ThPd4Al8 (I4/mmm, no. 139) by PBEsol → N(E) within ~0.4 eV of EF 0.343 states/eV per atom
Na4HF3 (Pm-3m, no. 221) by PET-MAD-S 1.6 (machine-learned potential) → elastic Debye temperature θD 503.4 K
Sr2GaSbO6 (P4/mbm, no. 127), point defect V_Sr⁰, 40 atoms per supercell by PBE (remark: doubtful: the moment doesn't fit the electron count, so bands are partly filled on this k-mesh) → computed largest spacing between adjacent energy levels near the Fermi level 0.823 eV, computed E_LUMO − E_HOMO 0.000 eV; vs measured: undoped Sr2GaSbO6 (I4/m): band gap 3.52 eV (powder, 295 K, diffuse reflectance)
FeMoSi2, (001)-oriented film, approximately 9 Å thick, indexed in the ordered unit cell, with Ta on the outermost Mo sites by PBE → computed band gap 0.0 eV
Bi3SbS3Te3 (Cm, no. 8), (010) facet, slab thickness = 4.2 Å by HSE06@PBE → E_vac − E_CBM 3.2 eV
HfZr5Si2O16 (I-4m2, no. 119) by MACE-MPA-0+D3(BJ) (machine-learned potential) → transverse wave speed cT in a polycrystalline solid 3.748 km/s, elastic Debye temperature θD 567.0 K
corundum-type Rh2O3, (0001) facet, slab thickness = 4.7 Å by r²SCAN → work function Φ 5.2 eV
rammelsbergite (NiAs2) (Pnnm) by PBEsol → formation energy from the elements -0.3 eV atom⁻¹
HfZrSnS6, nanosheet by HSE06@PBE → valence band maximum below the vacuum level 7.2 eV
WReO6 (Pmma), N substituting for O (site 5 of 5), 1 in 24 by PBEsol → N(E) within ~0.4 eV of EF 0.140 states/eV per atom
Cd6Mg5HgS6Te6 (P31m, no. 157) by PET-OMat-S+D3(BJ) (machine-learned potential) → arithmetic mean of the Voigt and Reuss shear moduli 12.46 GPa, Young's modulus (Voigt–Reuss–Hill average) 34.16 GPa, ω_max(Γ) of the simulation cell 303.0 cm-1, mixing energy relative to CdHgSTe and CdMgSTe in the P3m1 structure 13.79 meV per atom, ν (Hill average) 0.371, longitudinal sound speed in the polycrystalline material 3.597 km/s
Hf5CN4 (I4/m, no. 87), (110) facet, slab thickness = 20.4 Å by r²SCAN → work function Φ 2.5 eV
InGaAl2N4 (P3m1, no. 156), (11-20) facet, slab thickness = 6.5 Å by PBE → mean distance to the closest neighbouring atom 1.887 Å, vertical distance between the film's topmost and bottommost nuclei 5.443 Å, shortest interatomic distance 1.784 Å
WMoSe4 (C2/m, no. 12), point defect Bi_Mo, 1 of 4 replaced by HSE06 (remark: doubtful) → cell spin magnetic moment 1 μB
ZrTiSi2, (100)-oriented film, approximately 10 Å thick, indexed in the ordered unit cell, with Nb on the outermost Zr sites by PBE → N(E) within ~0.2 eV of EF 0.537 states/eV per atom
In2GaPAs2 (P3m1, no. 156), point defect Pb_In (next to 3 As and 1 P), 1 of 8 replaced by LDA → computed E_LUMO − E_HOMO 0.000 eV
SrGa2 (P6/mmm, no. 191) by r²SCAN → N(E) within ~0.4 eV of EF 0.377 states/eV per atom
RuCuAl (F-43m, no. 216), point defect Sn_Al, 1 of 8 replaced by PBEsol (remark: doubtful: the moment doesn't fit the electron count, so bands are partly filled on this k-mesh) → cell spin magnetic moment 0.800 μB, maximum atom-resolved spin moment 0.096 μB
Cd4Te3Se (P-43m) by bond-order (force field) → elastic Debye temperature θD 181.8 K
tetragonal WO3 (P4/ncc), N substituting for O (next to 1 W), 4.17% N by PBEsol → cell spin magnetic moment 1 μB, maximum atom-resolved spin moment 0.340 μB
WC-type NbN (P-6m2), (11-20) surface, 5.9 Å film by PBE+SOC → work function Φ 3.6 eV; vs measured: NbN (phase not stated): work function 3.92 eV
Cd2Sn2GeO8 (P-1, no. 2), substitutional vanadium on the Sn site, 1 of 4 replaced by SCAN → computed E_LUMO − E_HOMO 0.763 eV
IrCoGe2 (P21, no. 4), (100) facet, slab thickness = 14.2 Å by PBEsol → mean distance to the closest neighbouring atom 2.380 Å, vertical distance between the film's topmost and bottommost nuclei 13.72 Å, shortest interatomic distance 2.300 Å
rock-salt TiN, (001) facet, slab thickness = 6.4 Å by RPBE → work function Φ 2.6 eV; vs measured: TiN (Fm-3m): work function 3.74 eV